| formula | symmetry | case | functional | remark | result | expt. |
|---|---|---|---|---|---|---|
| triclinic PbSiGe2 | P1 | - | DFT (r2SCAN) | - | cell volume per atom 26.0 Å^3/atom | - |
| BaLa3Sb3S | P-6m2 | - | hybrid DFT (HSE06) | - | computed minimum vertical band gap 1.628 eV | - |
| tetragonal HfZrCN | P4/mmm | - | DFT (PBE) | - | density of states within about 0.2 eV of the Fermi energy 0.232 states/eV per atom; Fermi velocity averaged over the Fermi surface 8.638 10⁵ m/s | - |
| orthorhombic In2GaP3 | Imm2 | +1.5% uniaxial strain along [100] | DFT (LDA) | - | length of lattice vector a 4.071 angstrom; lattice constant b 12.05 angstrom; length of lattice vector c 5.656 angstrom; density 4.694 g/cm^3; average nearest-neighbour interatomic distance 2.407 angstrom; smallest first-neighbour distance of phosphorus 2.337 angstrom | - |
| rock salt tantalum monocarbide | - | - | r2SCAN+rVV10 | - | heat of formation -0.76 eV per atom | formation enthalpy -144.1 kJ/mol (298 K) |
| hexagonal NaSnN | P6_3mc | - | hybrid DFT (HSE06) | - | computed E_gap 1.80 eV | - |
| Li2PbGeS4 | I-4 | -3% biaxial strain in the (001) plane | PBE+D3(BJ) | - | directionally averaged hole effective mass (harmonic mean) 1.017 m_0 | - |
| Sc5YN6 | P4/mmm | - | DFT (PBEsol) | - | Hill shear modulus 153.4 GPa; Hill-averaged Young's modulus 366.6 GPa; C11 404.5 GPa; C12 94.43 GPa; C13 99.71 GPa; C33 405.9 GPa | - |
| L11 NiCu | R-3m | - | r2SCAN+rVV10 | doubtful | total magnetic moment per atom 0.12 Bohr magnetons per atom | - |
| corundum vanadium trioxide | - | at 2 GPa | DFT (PBEsol) | - | cell volume per atom 9.3 Å^3/atom | V2O3 (R-3c) at ambient pressure: volume 9.88 Å³/atom (diffraction) |
| hexagonal BaSrMn2O6 | P-6m2 | spins ferromagnetic | DFT (PBE) | - | length of lattice vector a 5.648 angstrom; length of lattice vector c 4.908 angstrom; density 5.276 g/cm^3; average nearest-neighbour interatomic distance 2.101 angstrom | - |
| monoclinic Ga3AlN2As2 | Cm | - | PET-MAD-S 1.6 (machine-learned potential) | - | cell volume per atom 16.4 Å^3/atom | - |
| ScLaSi2O7 | C2 | - | DFT (PBE) | - | computed E_gap 4.54 eV | - |
| rhombohedral Sc2In2AlN5 | R3m | - | DFT (PBE) | - | computed E_gap 0.99 eV | - |
| K2TaNbO6 | P4/mmm | - | HSE06@PBE | - | computed minimum vertical band gap 3.850 eV | - |
| half-Heusler ScAuSn | F-43m | +3% uniaxial strain along [001], other dimensions held | DFT (r2SCAN) | - | lowest ω_opt(Γ) (< 0 if imaginary) 140.5 1/cm | - |
| monoclinic InGa3Sb4 | Pm | -1.5% uniaxial strain along [001] | DFT (PBE) | - | longest Sb–X distance (X = first-shell neighbor) 2.850 angstrom; ⟨ε_⊥⟩ 0.400 % | - |
| monoclinic Mn3Co2Pt5 | P2/m | - | SevenNet-l3i5 (machine-learned potential) | - | heat of formation -0.25 eV per atom | - |
| trigonal BiSbTe3 | P3m1 | at 0.5 GPa | rev-vdW-DF2 | - | cell volume per atom 33.2 Å^3/atom | - |
| orthorhombic PtSn4 | Ccce | - | DFT (PBEsol) | - | heat of formation -0.33 eV per atom | - |
| BeHg3S3Te | Pmm2 | - | DFT (PBEsol) | - | density of states within about 0.2 eV of the Fermi energy 0.347 states/eV per atom | - |
| GaAlO3 | R-3 | +1.5% biaxial strain in the (0001) plane, other dimensions held | DFT (PBE) | - | computed minimum vertical band gap 3.480 eV | GaAlO3 (alloy, R-3c): band gap 6.45 eV (film, XPS energy-loss onset) |
| tetragonal HfNb5CN5 | P4mm | - | PET-OMat-S (machine-learned potential) | - | lowest ω_opt(Γ) (< 0 if imaginary) 27.79 1/cm | - |
| tetragonal Ir2NiSi6 | I4/mmm | - | PET-OMat-S (machine-learned potential) | - | cell volume per atom 14.8 Å^3/atom | - |
| rhombohedral HfSiC2 | R3m | - | DFT (PBE) | without LO-TO splitting | highest-frequency Γ mode without LO–TO splitting 766 1/cm | - |
| cubic Sr2ZrTiO6 | Fm-3m | +1% biaxial strain in the (111) plane | DFT (r2SCAN) | - | cell volume per atom 13.2 Å^3/atom | - |
| cubic platinum (Pt) | Fm-3m | - | EAM (force field) | - | longitudinal sound velocity v_l (polycrystalline) 4.111 km/s; v_t (polycrystal) 1.700 km/s; elastic Debye temperature θ_D 231.8 K | longitudinal speed of sound 3.96 km/s (298 K), transverse speed of sound 1.67 km/s (298 K), Debye temperature 240 K (low-temperature value) |
| CoCuAl2 | P4/mmm | - | DFT (LDA) | - | heat of formation -0.45 eV per atom | - |
| trigonal YSc2N3 | P-3m1 | - | DFT (PBEsol) | - | length of lattice vector a 3.254 angstrom; length of lattice vector c 7.969 angstrom; density 5.019 g/cm^3; average nearest-neighbour interatomic distance 2.285 angstrom | - |
| In3GaSe4 | - | 2D sheet, +4% biaxial strain in its plane | DFT (PBEsol) | - | effective mass of electrons 0.15 m_0 | - |
| alpha-cristobalite SiO2 | P41212 | - | Tersoff (force field) | - | cell volume per atom 15.3 Å^3/atom | volume 14.36 Å³/atom (301 K, diffraction) |
| orthorhombic MoNbS4 | Cmmm | - | DFT (PBE) | - | density of states within about 0.2 eV of the Fermi energy 0.706 states/eV per atom | - |